Simulation summary

[PET-OMat-S (machine-learned potential)] tetrataenite (NiFe), relaxed from Cmmm: volume = 11.2 Å³ per atom [lab value: volume 11.49 Å³/atom (diffraction)]